Simulation summary

Crystal; Symmetry; Case; Method; Remark; Theoretical band gap Eg [eV]; observed
Ti2S3O; Amm2; +1.6% uniaxial strain along [010]; LDA; -; 0.00; -
LaGe₂TaO₆; C2/m; -; HSE06@PBE; -; 3.08; -
W4Se7Te; Pm; +1.6% biaxial strain in the (001) plane, other dimensions held; HSE06@PBE; -; 1.19; -
natisite-type Li₂TiGeO₅; -; under 15 GPa pressure; HSE; -; 5.60; -
Sc₂GaAl₂P₅; Imm2; -; GGA-PBE; -; 1.16; -
1T-SnS₂; -; -0.5% uniaxial strain parallel to [11̄00]; r2SCAN+D3(BJ); -; 1.76; SnS2 (P-3m1): band gap 2.2 eV (n-type)
WMoS4; -; sheet; HSEsol; -; 2.19; -
tsumoite (BiTe); -; +0.8% (0001) biaxial strain; vdW-DF2; -; 0.00; -
CdBr₂; -; freestanding sheet; HSE06@PBE; -; 4.30; -
TaNbO₅; Pm; -1% (010) biaxial strain; HSE06@PBE; -; 3.56; -
YZn₄Al₈; I4/mmm; -; GGA-PBEsol; -; 0.00; -
B4 MgS; -; -; WC; -; 3.21; -
PbCuPF; P4/mmm; on the lattice of SnCuPF; GGA-PBEsol; -; 0.00; -
Na₃PSe₃; P2₁3; -; LDA; -; 1.98; -
rhombohedral BaTiO₃; -; -1.5% uniaxial strain parallel to [0001]; vdW-DF-cx; -; 2.13; unstrained BaTiO3 (perovskite, P4mm): band gap 3.3 eV (approximate)
Al₄PSbAs₂; I4̄; +2.4% (001) biaxial strain; PBE0; -; 2.23; -
marcasite-type FeSe₂; -; -; GW (G0W0 from PBEsol); doubtful: the k-points may have missed a band edge, or a crossing of bands; 0.69; band gap 1.0 eV (orthorhombic)
Ba₃B₂As₄; P2₁2₁2₁; under 6 GPa pressure; HSE06@PBE; -; 0.98; -
zinc-blende Si₀.₅Ge₀.₅; F4̄3m; -; HSEsol; -; 1.12; Si0.5Ge0.5 (alloy, amorphous): optical gap 1.45 eV (film, hydrogenated a-Si,Ge:H, about 50 at.% Ge, glow discharge, Tauc plot)
ordered Mg₀.₅Zn₀.₅O; Cm; +1.5% uniaxial strain parallel to [010]; GGA-PBE; -; 1.77; Mg0.5Zn0.5O (alloy): band gap 4.5 eV (film)
SiO₂; Cmcm; -; HSE; -; 7.23; SiO2 (amorphous, fused silica): band gap 9.0 eV (298 K)
ordered W₀.₇₅Mo₀.₂₅S₂; Imm2; -1.5% uniaxial strain parallel to [100]; GFN1-xTB (tight binding); -; 1.55; W0.75Mo0.25S2 (alloy, P63/mmc): optical gap 1.9 eV (1 layer, reflectance contrast at room temperature)
Mg₅ZnO₆; C2/m; -1% (001) biaxial strain; PBEsol+D3; -; 3.75; -
ZrSi₂O₆; C222; in the unit cell of GeSi₂O₆; PBE0@PBE; -; 7.01; -
CdInGaS₄; P222; in the unit cell of CdInGaSe₄; HSE; -; 2.15; unstrained CdInGaS4 (phase not stated): band gap 2.58 eV (single crystal, 20 K, indirect, optical absorption edge)
ordered HfSe₀.₅Te₁.₅; P3m1; under 6 GPa pressure; HSE; -; 0.00; -
In₂GaFeTe₆; P6̄m2; -; r2SCAN+rVV10; -; 0.00; -
Ga₅AlN₃Sb₃; R3; -; GGA-PBE; -; 0.00; -
ordered Ge₀.₅Si₀.₅C; R3m; -; PBE0@PBE; -; 2.94; -
Co2AlO4; Imma; -; r²SCAN; not the ground state; 0.00; -
Ca₂AsH; P6̄m2; under 6 GPa pressure; HSE06@PBE; -; 2.18; -
Ba₂H₃NSe₆; P6̄2m; -; HSE06@PBE; -; 0.77; -